DFT results

Task: estimate the PBE result for MgZnTi2O6 (R3, rhombohedral) (under biaxial strain of -0.5% in the (0001) plane).
Answer: lattice parameter along the a axis 5.083 Å, c lattice constant 14.11 Å, mass density 4.439 g/cm3, avg. NN distance rNN 1.913 Å, d_min(Zn–first shell) 2.039 Å and longest Zn bond length in the first coordination shell 2.257 Å

Task: estimate the PBEsol result for D022 niobium trialuminide.
Answer: lattice parameter along the a axis 3.826 Å, c lattice constant 8.573 Å, mass density 4.601 g/cm3 and avg. NN distance rNN 2.706 Å
In the lab, it shows a = 3.841, c = 8.641 Å. In the lab, NbAl3 (tetragonal, I4/mmm) shows a density of 4.46 g/cm³ (theoretical density).

Q: What does PBEsol give for Fe2Pt3Ni3 (P4mm, tetragonal)?
A: The lattice parameter along the a axis is 3.748 Å, the c lattice constant is 7.160 Å, the mass density is 14.41 g/cm3, the avg. NN distance rNN is 2.518 Å, the d_min(Pt–first shell) is 2.547 Å and the longest Pt bond length in the first coordination shell is 2.751 Å.

Task: estimate the PBE result for vacancy-ordered double perovskite Cs2SnCl6 (Fm-3m).
Answer: lattice parameter along the a axis 10.76 Å, mass density 3.184 g/cm3, avg. NN distance rNN 2.775 Å, d_min(Cs–first shell) 3.810 Å and longest Cs bond length in the first coordination shell 3.810 Å
When Cs2SnCl6 (Fm-3m) is measured, a = 10.37 Å (K2PtCl6 type (J1_1)).

Task: estimate the PBE result for ZrFeGe2 (Immm).
Answer: lattice parameter along the a axis 5.292 Å, cell parameter along the b axis 8.020 Å and c lattice constant 17.74 Å

Q: What does r2SCAN give for Ga4TeSeS2 (Fmm2, orthorhombic) ([001] axis strained uniaxially by -1%)?
A: The lattice parameter along the a axis is 6.258 Å, the cell parameter along the b axis is 10.95 Å, the c lattice constant is 11.42 Å, the mass density is 4.665 g/cm3, the avg. NN distance rNN is 2.533 Å and the d_min(S–first shell) is 2.305 Å.

Q: What does PBEsol give for ZrNi4Zn (F-43m)?
A: The lattice parameter along the a axis is 6.685 Å, the mass density is 8.701 g/cm3 and the avg. NN distance rNN is 2.489 Å.
Measurements on it find a = 6.792 Å (powder, X-ray diffraction).

Task: estimate the r2SCAN result for Zr3Ge3N8 (R3, rhombohedral) (under biaxial strain of -1% in the (0001) plane).
Answer: lattice parameter along the a axis 9.408 Å, c lattice constant 6.903 Å, mass density 5.683 g/cm3, avg. NN distance rNN 1.891 Å, d_min(Zr–first shell) 2.009 Å and longest Zr bond length in the first coordination shell 2.211 Å

Q: What does PBE give for R8 germanium (R-3, rhombohedral) (pressurized to 2.5 GPa)?
A: The lattice parameter along the a axis is 9.902 Å, the c lattice constant is 5.868 Å, the mass density is 5.809 g/cm3, the avg. NN distance rNN is 2.494 Å and the minimum Ge–neighbor distance d_min is 2.494 Å.
Measurements on Ge (Fd-3m) at ambient pressure find a density of 5.36 g/cm³ (298 K).

Task: estimate the PBEsol result for Hf2WMo2C5 (R-3m, rhombohedral) (under biaxial strain of -1% in the (0001) plane).
Answer: lattice parameter along the a axis 3.120 Å, c lattice constant 38.46 Å, mass density 12.18 g/cm3, avg. NN distance rNN 2.194 Å, d_min(C–first shell) 2.161 Å and longest C bond length in the first coordination shell 2.269 Å

Task: estimate the PBEsol result for Mn3TeO6 (R3).
Answer: lattice parameter along the a axis 5.308 Å, c lattice constant 13.97 Å, mass density 5.678 g/cm3 and avg. NN distance rNN 2.004 Å
In experiments on Mn3TeO6 (Mg3TeO6 type, R-3), the density is 5.19 g/cm³ (pycnometry).

Task: estimate the PBEsol result for Ba3Zr2TiO9 (P4/mmm, tetragonal).
Answer: lattice parameter along the a axis 4.128 Å, c lattice constant 12.30 Å, mass density 6.232 g/cm3 and avg. NN distance rNN 2.197 Å